Calculated properties

In2Ga3AlSb6 [P3m1] was studied in DFT (LDA) (remark: doubtful: it includes the strain energy of another functional's geometry), where its heat of formation equals -0.08 eV/atom.
Ge3Si2C7 [Cm] was studied in PET-MAD-S 1.6 (machine-learned potential), where its volume per atom equals 10.9 Å³/atom.
Cd2BeSe3 [P3m1, #156] was studied in DFT (LDA), where its heat of formation equals -0.45 eV/atom.
Sr2Y2CP2 [P-6m2] was studied in DFT (PBE), where its heat of formation equals -0.56 eV/atom.
Sb2Te3 [R-3m, #166] (-1% (0001) biaxial strain) was studied in PBE+D3(BJ) (remark: without LO-TO splitting), where its highest phonon wavenumber at q = 0 (without LO–TO splitting) equals 172 cm^-1. In experiments on unstrained Sb2Te3 (rhombohedral, R-3m), the highest zone-centre phonon is 165 cm⁻¹ (Raman spectroscopy).
Within DFT (PBEsol), Bi4PO4I [C2/m] (+1.5% biaxial strain in the (001) plane) is found to have a volume per atom of 19.6 Å³/atom.
Within SevenNet-l3i5+D3(BJ) (machine-learned potential), wurtzite AlN [P63mc] is found to have a volume per atom of 10.4 Å³/atom. As measured, AlN (P63mc) has a volume of 10.43 Å³/atom (diffraction).
Within DFT (PBE), tetragonal rutile SnO2 (remark: without LO-TO splitting) is found to have a highest phonon wavenumber at q = 0 (without LO–TO splitting) of 707 cm^-1. In the lab, it shows a highest zone-centre phonon of 777 cm⁻¹ (rutile, single crystal, B2g mode).
Within r2SCAN+SOC, Pt2GeSi [Pmc21] (remark: doubtful: it includes the strain energy of another functional's geometry) is found to have a heat of formation of -0.53 eV/atom.
Within DFT (PBE), Mn4Hf4Ge7 [I4/mmm, #139] is found to have a calculated E_CBM − E_VBM over the mesh k-points only (may exceed the true E_g, taken as 0 if below 0.1 eV) of 0.00 eV.
Fe7Si4 [P-6m2, #187] was studied in DFT (LDA) (remark: doubtful: it includes the strain energy of another functional's geometry), where its heat of formation equals -0.37 eV/atom.
SnGeS2Te2 [Pm, #6] (under an applied pressure of 6 GPa) was studied in PBE+D3, where its calculated electronic band gap equals 0.00 eV.
An ultrathin sheet of SnTiO3 was studied in DFT (PBEsol), where its avg. NN distance r_NN equals 1.989 Å, its thickness between the outermost atoms equals 4.377 Å, its lattice constant a equals 5.076 Å and its ⟨d_NN⟩ (Ti site, 6-fold coordination) equals 1.953 Å.
Within PBE+D3(BJ), a sheet of Mo3SnTe8 (+2.4% biaxial strain in its plane) (remark: doubtful) is found to have a work function Φ of 4.56 eV.
Hf3S4Se2 [P3m1] was studied in PBE+D3(BJ), where its heat of formation equals -1.57 eV/atom.
Ta3CN2 [Amm2] was studied in DFT (r2SCAN), where its volume per atom equals 11.7 Å³/atom.